[DFT (PBE)] pyrochlore lead titanium oxide, non-spin-polarized: volume = 13.8 Å³/atom; vs experimental value: PbTiO3 (P4mm): volume = 12.62 Å³/atom (298 K, diffraction)